Simulation summary

Calculations on hexagonal close-packed Y with DFT (PBEsol) yield an elastic stiffness coefficient c33 of 85.08 GPa, an elastic stiffness coefficient c44 of 26.92 GPa, a Poisson's ratio (Voigt–Reuss–Hill average) of 0.236, a longitudinal wave speed c_L in a polycrystal of 4.076 km/s, a speed of sound (shear waves, polycrystal) of 2.394 km/s and a Debye temperature Θ_D from the average sound velocity of 251.1 K. Experimentally, it has a C33 of 76.9 GPa (hcp, single crystal, 300 K), a C44 of 24.3 GPa (hcp, 300 K), a Poisson's ratio of 0.265 (hcp), a longitudinal speed of sound of 4280 m/s (α), a transverse speed of sound of 2.52 km/s and a Debye temperature of 244.4 K (α, 0 K, calorimetric). With DFT (PBEsol), we obtain for zircon-type LuAsO₄ an elastic stiffness coefficient c33 of 341.1 GPa, an elastic stiffness coefficient c44 of 69.12 GPa, a Poisson's ratio (Voigt–Reuss–Hill average) of 0.309, a longitudinal wave speed c_L in a polycrystal of 5.817 km/s, a speed of sound (shear waves, polycrystal) of 3.058 km/s and a Debye temperature Θ_D from the average sound velocity of 436.8 K. With GW (G₀W₀@PBE), we obtain for ordered Sc₀.₅Ga₀.₅N (space group P-4m2) (keeping the ScAlN₂ lattice) a calculated min. direct gap of 3.999 eV. With DFT (PBE), we obtain for cubic SrF₂ a cell volume per atom of 16.7 A^3/atom. When it is measured, the volume is 15.54 Å³/atom (diffraction). Calculations on Li3Au (space group Fm-3m) (+3% uniaxial strain along [001]) with r2SCAN meta-GGA yield a mass density of 5.896 g/cm3, a mean nearest-neighbour distance of 2.712 Å, a distance from lithium to the closest atom in its first coordination shell of 2.712 Å and a longest Li–neighbour distance in the first coordination sphere of 2.712 Å. Calculations on Au (space group Fm-3m) ((110) biaxial strain, ε = +3%) with r2SCAN meta-GGA yield a resistivity ρ at 300 K of 3.6 μΩ·cm. Experimentally, unstrained Au (Fm-3m) has a resistivity of 2.35 μΩ cm (bulk). Calculations on LiMg (space group Cmme) ((2+2) SL) with r2SCAN meta-GGA yield a cell volume per atom of 20.7 A^3/atom. Calculations on GaAlSb2 (space group P-4m2) with vdW-DF-cx yield a cell volume per atom of 29.7 A^3/atom. Calculations on rock-salt CaS (space group Fm-3m) (under 3 GPa pressure) with GW (G₀W₀@PBE) yield a calculated energy gap of 3.88 eV. Measurements on CaS (NaCl structure, Fm-3m) at ambient pressure find a band gap of 4.43 eV (2 K, indirect, X-Gamma). With PET-OMAD-S (machine-learned potential), we obtain for fcc Re a longitudinal wave speed c_L in a polycrystal of 5.158 km/s, a speed of sound (shear waves, polycrystal) of 2.632 km/s and a Debye temperature Θ_D from the average sound velocity of 359.2 K. As measured, Re (P63/mmc) has a transverse speed of sound of 2.89 km/s (polycrystal). As measured, Re (hcp, P63/mmc) has a longitudinal speed of sound of 5.36 km/s (293 K) and a Debye temperature of 430 K. With DFT (PBE), we obtain for marcasite-type FeP₂ (remark: doubtful) a m_h* (harmonic average over directions) of 3.237 mₑ. Calculations on ε-HfH2 (space group I4/mmm) (+0.8% biaxial strain in the (001) plane) with r2SCAN meta-GGA yield a phonon resistivity ρ_ph perpendicular to c at T = 300 K of 12.05 μΩ·cm, a phonon-induced electrical resistivity in the c direction at 300 K of 12.45 μΩ·cm, an electron-phonon coupling constant λ of 0.213 and an electron mean free path λ (300 K) of 17.11 nm. With DFT (PBEsol), we obtain for Al₂AsN (space group P-4m2) an electronic DOS in a window of about ±0.4 eV centered on the Fermi energy of 0.205 states/eV per atom, a highest Γ-point phonon frequency of the simulation cell of 524.5 cm⁻¹ and a mixing energy relative to AlAs and AlN in the F-43m structure of 356.5 meV per atom. Calculations on WVN₂ (space group P-6m2) with DFT (PBEsol) yield a resistivity ρ at 300 K of 13.0 μΩ·cm. Calculations on AlBN₂ (space group R3m) with PBE+D3 (remark: doubtful) yield a m_h* (harmonic average over directions) of 0.692 mₑ. With DFT (PBE), we obtain for RuAgCu2 (space group P4/mmm) (remark: doubtful: it includes the strain energy of another functional's geometry) a formation energy of 0.34 eV/atom. With PET-OMAD-S (machine-learned potential), we obtain for A15 Mo₃Ga a longitudinal wave speed c_L in a polycrystal of 6.267 km/s, a speed of sound (shear waves, polycrystal) of 3.492 km/s and a Debye temperature Θ_D from the average sound velocity of 471.5 K. Calculations on B2AsN (space group P-4m2) with PET-MAD-S 1.6 (machine-learned potential) yield a formation energy of 0.07 eV/atom. With DFT (PBEsol), we obtain for Ta₂RuN₃ (space group P-62m) an elastic stiffness coefficient c33 of 754.6 GPa, an elastic stiffness coefficient c44 of 97.45 GPa, a Drude plasma energy ħω_p averaged over directions of 4.038 eV, an in-plane Drude plasma frequency of 3.348 eV, a bare c-axis plasma frequency ω_p,c of 5.148 eV and a (ρλ)_avg over directions of 14.65 10⁻¹⁶ Ω m². With PET-MAD-S 1.6 (machine-learned potential), we obtain for α-MoB₂ (under 12 GPa pressure) (remark: without LO-TO splitting) a highest optical phonon frequency at Γ of 898 cm⁻¹. Calculations on K3OI (space group Pm-3m) with MACE-MPA-0 (machine-learned potential) yield a Hill-averaged shear modulus G_H of 11.04 GPa, a VRH-averaged elastic modulus E of 27.49 GPa, an elastic stiffness coefficient c11 of 31.15 GPa, an elastic stiffness coefficient c12 of 11.37 GPa, an elastic stiffness coefficient c44 of 11.89 GPa and a Poisson's ratio (Voigt–Reuss–Hill average) of 0.245. Calculations on ZrTaC₂ (space group P4/mmm) with PW91 yield a cell volume per atom of 12.0 A^3/atom. With r2SCAN meta-GGA, we obtain for In₃P₂Sb (space group Imm2) a conduction-band effective mass of 0.05 mₑ. Calculations on AlBAs₂ (space group R3m) (under 15 GPa pressure) with DFT (PBEsol) yield a cell volume per atom of 16.0 A^3/atom. Calculations on AlBNAs (space group R3m) with rev-vdW-DF2 yield a Debye temperature Θ_D from the average sound velocity of 704.7 K. With PBEsol on HSE06 bands + SOC, we obtain for MoSi2-type OsAl₂ ((110) biaxial strain, ε = +1%) a one-third of the trace of the electron mobility tensor at 300 K of 95.90 cm² V⁻¹ s⁻¹, an electron mobility μ_n (avg. in strained plane, T = 300 K) of 99.46 cm² V⁻¹ s⁻¹ and a cross-plane electron mobility (normal to the strained plane, 300 K) of 88.78 cm² V⁻¹ s⁻¹. With DFT (PBEsol), we obtain for zinc-blende GaSb a compression modulus of 52 GPa. Measurements on it find a bulk modulus of 55 GPa (crystalline). Calculations on Rb₂NaRhF₆ (space group Fm-3m) (keeping the K₂NaRhF₆ lattice) with SCAN (remark: doubtful) yield a m_h* (harmonic average over directions) of 6.644 mₑ. With DFT (PBEsol), we obtain for Ga₂AlAs₃ (space group I-4m2) (keeping the Ga₂AlP₃ lattice) a mean nearest-neighbour distance of 2.359 Å and a mean distance between the arsenic site and the 4 closest atoms of 2.359 Å. With PET-OMat-S (machine-learned potential), we obtain for BAlSb₂ (space group P-4m2) a cell volume per atom of 24.1 A^3/atom. With DFT (PBE), we obtain for L12 AlCu₃ an electronic DOS in a window of about ±0.4 eV centered on the Fermi energy of 0.283 states/eV per atom. With DFT (PBEsol), we obtain for alpha-GeTe ((0001) biaxial strain, ε_∥ = +2%, ε_⊥ = 0) a calculated energy gap of 0.52 eV. In experiments on unstrained GeTe (distorted rock salt, R3m), the band gap is 0.6 eV.